Compound  Symmetry  Case  Method  Remark  Result  expt.
La2AlSi  Pmc2_1  -  HSEsol+SOC  -  density of electronic states g(E) within roughly 0.2 eV on either side of the Fermi level 0.736 states/eV per atom  -
SnPbSSe  Cm  -  HSE06  doubtful: it includes the strain energy of another functional's geometry  ΔE_mix vs. C2/m Pb2SSe and C2/m Sn2SSe -2.979 meV atom⁻¹  -
Mo2GaC MAX phase  P6_3/mmc  uniaxial [1-100] strain of -1%  OFR2  -  theoretical band gap Eg 0.0 eV  unstrained Mo2GaC (MAX phase, P63/mmc): band gap = 0 eV (a metal, no gap)
BaCdPt2Ga  I-4m2  -  HSE06  -  heat of formation -0.7 eV/atom  -
Sc5N4  R-3m  -  rVV10  -  lowest ω_opt(Γ) (< 0 if imaginary) 93.30 cm^-1  -
NaSr2LaSe4  P2/m  -  RS-DDH+SOC  -  theoretical band gap Eg 2.5 eV  -
NbTa3CN3  P3m1  -  PBEsol  without LO-TO splitting  highest phonon wavenumber at q = 0 (without LO–TO splitting) 686 cm^-1  -
MgZn2O3  I-4m2  -2.25% biaxial strain in the (110) plane  HSE06  -  theoretical direct band gap 3.155 eV  MgZn2O3 (alloy, P63mc): band gap = 3.99 eV (film, optical transmission)